Simulation summary

Within HSE06, HfF4 (hafnium tetrafluoride) (I4/mmm, No. 139) is found to have a calculated E_gap of 7.4 eV.
Na2Ba3Zr(PO4)4 (P-3, No. 147) was studied in HSE06, where its calculated E_gap equals 4.1 eV.
the Ru-Zn-Sn compound RuZnSn (Fdd2, No. 43) was studied in HSE06, where its calculated E_gap equals 0.3 eV.
Within HSE06, AuIn3Te5 (P1) is found to have a calculated E_gap of 1.1 eV.
Within HSE06, MgZn5N4 (C2) is found to have a calculated E_gap of 1.2 eV.
Within HSE06, Be3V2O8 (beryllium orthovanadate) (C2, No. 5) is found to have a calculated E_gap of 4.5 eV.
Within DD-r2SCANH with spin-orbit coupling, HgGaAlSiAs4 (I-4, No. 82) is found to have a calculated E_gap of 1.3 eV.
Within r²SCAN, Er2BiThO4 (erbium bismuth thorium oxide) (P4/mmm, No. 123) (remark: 4f levels left out) is found to have a calculated E_gap of 0.0 eV.
Ca2Mg3WC4 (calcium magnesium tungsten carbide) (P-3m1, No. 164) was studied in r2SCANh, where its calculated E_gap equals 1.1 eV.
AlRhSe3 (aluminum rhodium selenide) (R3m, No. 160) (start: r²SCAN) was studied in GW (G0W0 from r2SCAN), where its calculated E_gap equals 1.5 eV.
LiBe2AlS4 (lithium beryllium aluminum sulfide) (Pc, No. 7) was studied in r²SCAN, where its calculated E_gap equals 4.3 eV.
Within HSE06, Cu2S (copper(I) sulfide) (P63/mcm, No. 193) is found to have a calculated E_gap of 0.0 eV. In experiments on Cu2S (γ), the band gap is 1.21 eV (300 K, bulk sample, transmission and reflection).
Within DD-RSH-CAM with spin-orbit coupling, CdSn4Te5 (cadmium tin telluride) (P3m1, No. 156) is found to have a calculated E_gap of 0.6 eV.
Within r²SCAN, LiGaGeO4 (P4122, No. 91) is found to have a calculated E_gap of 3.6 eV.
Within HSE06+D3, Ge2Sb2TeSe2S2 (P-3m1) is found to have a calculated E_gap of 0.9 eV.
Cs2Sc(HPO3)2F (P-3m1, No. 164) was studied in G0W0 with spin-orbit coupling, where its calculated E_gap equals 8.5 eV.
Within HSE06, CaInGaO4 (calcium indium gallium oxide) (Pnma, No. 62) is found to have a calculated E_gap of 4.2 eV.
Within HSE06, SeCl2 (selenium dichloride) (P212121, No. 19) is found to have a calculated E_gap of 2.5 eV.
Within HSE06, Sb4O5Cl2 (P21/c, No. 14) is found to have a calculated E_gap of 3.5 eV. Experiment gives it a band gap of 3.36 eV (monoclinic, powder, UV-vis diffuse reflectance).
Within HSE06, GaAlSb2 (gallium aluminum antimonide) (I-42d, No. 122) is found to have a calculated E_gap of 1.4 eV.
Li2CdGeO4 (Pmn21) was studied in HSE06, where its calculated E_gap equals 4.2 eV.
Li2CN2 (lithium cyanamide) (R-3, No. 148) was studied in HSE06, where its calculated E_gap equals 4.7 eV.
(SF3)(BF4) (trifluorosulfonium tetrafluoroborate) (F23, No. 196) was studied in HSE06, where its calculated E_gap equals 6.9 eV.
Within r2SCAN+rVV10, BaV2O6 (barium metavanadate) (Ccce, No. 68) is found to have a calculated E_gap of 2.4 eV.